First-principles data

MoCrB₄ [R-3m, rhombohedral], j: 0.6, double counting: fixed, bands: r2scan, kelvin: 600
functional: r2SCAN+DMFT at 600 K with J = 0.6 eV and a fixed double counting, paramagnetic
paramagnetic DMFT band gap: 0.0 eV
largest long-time local moment (z component, paramagnetic DMFT): 0.82 μB
largest single-axis instantaneous local moment from dynamical mean-field theory: 2.04 μB

VCo3Ni4 [I4/mmm], double counting: fixed, bands: r2scan, kelvin: 600
functional: r2SCAN+DMFT at 600 K with a fixed double counting, paramagnetic
paramagnetic DMFT band gap: 0.0 eV
largest long-time local moment (z component, paramagnetic DMFT): 0.92 μB
largest single-axis instantaneous local moment from dynamical mean-field theory: 1.85 μB

Na2MnN2 [Ibam], double counting: following, bands: r2scan, kelvin: 600
functional: r2SCAN+DMFT at 600 K, paramagnetic
paramagnetic DMFT band gap: 0.0 eV
DMFT mass enhancement: 1.40
Sommerfeld coefficient γ per formula unit from DMFT: 7.3 mJ/(mol K²)
largest long-time local moment (z component, paramagnetic DMFT): 0.30 μB
largest single-axis instantaneous local moment from dynamical mean-field theory: 1.83 μB

GaV4S8 [F-43m], double counting: fixed, bands: pbesol, kelvin: 600
functional: PBEsol+DMFT at 600 K with a fixed double counting, paramagnetic
paramagnetic DMFT band gap: 0.0 eV
DMFT mass enhancement: 1.64
Sommerfeld coefficient γ per formula unit from DMFT: 32.2 mJ/(mol K²)
largest long-time local moment (z component, paramagnetic DMFT): 0.53 μB
largest single-axis instantaneous local moment from dynamical mean-field theory: 1.88 μB
expt.: GaV4S8 (cubic lacunar spinel, F-43m): band gap = 0.26 eV (single crystal, 300 K, infrared reflectivity)

ScFeSi [P-62m, hexagonal], double counting: fixed, kelvin: 600
functional: PBEsol+DMFT at 600 K with a fixed double counting, paramagnetic
paramagnetic DMFT band gap: 0.0 eV
DMFT mass enhancement: 2.30
Sommerfeld coefficient γ per formula unit from DMFT: 27.2 mJ/(mol K²)
largest long-time local moment (z component, paramagnetic DMFT): 1.20 μB
largest single-axis instantaneous local moment from dynamical mean-field theory: 2.08 μB

Mn5Si3C [P63/mcm], double counting: following, bands: r2scan, kelvin: 600
functional: r2SCAN+DMFT at 600 K, paramagnetic
paramagnetic DMFT band gap: 0.0 eV
largest long-time local moment (z component, paramagnetic DMFT): 0.79 μB

La₂FeGe₄ [Amm2, orthorhombic], double counting: fixed, kelvin: 600
functional: PBEsol+DMFT at 600 K with a fixed double counting, paramagnetic
paramagnetic DMFT band gap: 0.0 eV
DMFT mass enhancement: 2.10
Sommerfeld coefficient γ per formula unit from DMFT: 39.5 mJ/(mol K²)
largest long-time local moment (z component, paramagnetic DMFT): 1.30 μB
largest single-axis instantaneous local moment from dynamical mean-field theory: 2.08 μB

YFe₂SiC [Cmcm, orthorhombic], double counting: fixed, bands: pbesol, kelvin: 600
functional: PBEsol+DMFT at 600 K with a fixed double counting, paramagnetic
paramagnetic DMFT band gap: 0.0 eV
DMFT mass enhancement: 1.90
Sommerfeld coefficient γ per formula unit from DMFT: 36.2 mJ/(mol K²)
largest long-time local moment (z component, paramagnetic DMFT): 0.70 μB
largest single-axis instantaneous local moment from dynamical mean-field theory: 1.84 μB
expt.: YFe2SiC (Cmcm): band gap = 0 eV (a metal, no gap)

NiPd₆Sb [Fm-3m, cubic], u: 4.0, double counting: fixed, bands: r2scan, kelvin: 600
functional: r2SCAN+DMFT at 600 K with U = 4 eV and a fixed double counting, paramagnetic
paramagnetic DMFT band gap: 0.0 eV
largest long-time local moment (z component, paramagnetic DMFT): 0.60 μB
largest single-axis instantaneous local moment from dynamical mean-field theory: 1.08 μB

K₃Fe₂Co₄As₆ [C2/m, monoclinic], double counting: fixed, kelvin: 600
functional: r2SCAN+DMFT at 600 K with a fixed double counting, paramagnetic
paramagnetic DMFT band gap: 0.0 eV
largest long-time local moment (z component, paramagnetic DMFT): 0.64 μB
largest single-axis instantaneous local moment from dynamical mean-field theory: 1.98 μB

NaZr₂TiSe₆ [P-31m, trigonal], double counting: fixed, bands: pbesol, kelvin: 600
functional: PBEsol+DMFT at 600 K with a fixed double counting, paramagnetic
paramagnetic DMFT band gap: 0.0 eV
DMFT mass enhancement: 1.54
Sommerfeld coefficient γ per formula unit from DMFT: 23.3 mJ/(mol K²)
largest long-time local moment (z component, paramagnetic DMFT): 0.62 μB
largest single-axis instantaneous local moment from dynamical mean-field theory: 1.53 μB

Ti₄Fe₃CoSb₄ [P-43m, cubic], double counting: fixed, bands: pbesol, kelvin: 600
functional: PBEsol+DMFT at 600 K with a fixed double counting, paramagnetic
paramagnetic DMFT band gap: 0.0 eV
DMFT mass enhancement: 1.89
Sommerfeld coefficient γ per formula unit from DMFT: 101.8 mJ/(mol K²)
largest long-time local moment (z component, paramagnetic DMFT): 0.95 μB
largest single-axis instantaneous local moment from dynamical mean-field theory: 1.86 μB

Mn₂NbAl [Fm-3m, cubic], double counting: fixed, bands: pbesol, kelvin: 600
functional: PBEsol+DMFT at 600 K with a fixed double counting, paramagnetic
paramagnetic DMFT band gap: 0.0 eV
DMFT mass enhancement: 3.00
Sommerfeld coefficient γ per formula unit from DMFT: 52.0 mJ/(mol K²)
largest long-time local moment (z component, paramagnetic DMFT): 1.60 μB
largest single-axis instantaneous local moment from dynamical mean-field theory: 2.50 μB

Nb₈Fe₇IrSb₈ [R3m, rhombohedral]
functional: PBEsol+DMFT at 600 K with a fixed double counting, paramagnetic
paramagnetic DMFT band gap: 0.0 eV
DMFT mass enhancement: 1.22
Sommerfeld coefficient γ per formula unit from DMFT: 34.6 mJ/(mol K²)
largest single-axis instantaneous local moment from dynamical mean-field theory: 1.74 μB
long-lived local magnetic moment (DMFT): 0.21 μB

L21 Fe₂TiAl, double counting: fixed, bands: r2scan, kelvin: 600
functional: r2SCAN+DMFT at 600 K with a fixed double counting, paramagnetic
paramagnetic DMFT band gap: 0.0 eV
DMFT mass enhancement: 1.42
Sommerfeld coefficient γ per formula unit from DMFT: 15.8 mJ/(mol K²)
largest long-time local moment (z component, paramagnetic DMFT): 0.32 μB
largest single-axis instantaneous local moment from dynamical mean-field theory: 1.66 μB

Fe₅AlGeSi₃ [R3m, rhombohedral], double counting: fixed, bands: r2scan, kelvin: 600
functional: r2SCAN+DMFT at 600 K with a fixed double counting, paramagnetic
paramagnetic DMFT band gap: 0.0 eV
DMFT mass enhancement: 1.21
Sommerfeld coefficient γ per formula unit from DMFT: 4.7 mJ/(mol K²)
largest long-time local moment (z component, paramagnetic DMFT): 0.05 μB
largest single-axis instantaneous local moment from dynamical mean-field theory: 1.56 μB